Computed values

Within DFT (PBEsol), Ba₂PdSe (R3̄m) is found to have a volume per atom of 34 Å^3/atom. TiNb₂RuN₄ (Pmm2) was studied in r2SCAN meta-GGA, where its volume per atom equals 11 Å^3/atom. Within r2SCAN+D3(BJ), ordered In₀.₇₅Ga₀.₂₅Se (R3m) (-1.6% uniaxial strain along [11-20]) is found to have a volume per atom of 28 Å^3/atom. Within DFT-LDA, ZrO2 (P42/nmc) (+2% uniaxial strain along [001]) is found to have a volume per atom of 11 Å^3/atom. As measured, unstrained ZrO2 (P42/nmc) has a volume of 11.13 Å³/atom (diffraction). Within rev-vdW-DF2, Fr₂KLaI₆ (Fm3̄m) is found to have a volume per atom of 53 Å^3/atom. LuNi4In (F-43m) was studied in DFT (PBEsol), where its volume per atom equals 14 Å^3/atom. Within r2SCAN meta-GGA, NaLiMgS₂ (P3m1) is found to have a volume per atom of 19 Å^3/atom. Within BEEF-vdW, Ba₂Au₄ZnGaIn₂ (C222) is found to have a volume per atom of 26 Å^3/atom. Within DFT (PBEsol), HfNb₂VN₄ (P3m1) is found to have a volume per atom of 10 Å^3/atom. SrCu₂O₂ (I4₁/amd) was studied in DFT (PBEsol), where its volume per atom equals 14 Å^3/atom. Within WC, Al3NAs2 (I-4m2) is found to have a volume per atom of 18 Å^3/atom. AgInSe₂O₈ (C2/m) was studied in HSE06 hybrid DFT, where its volume per atom equals 16 Å^3/atom.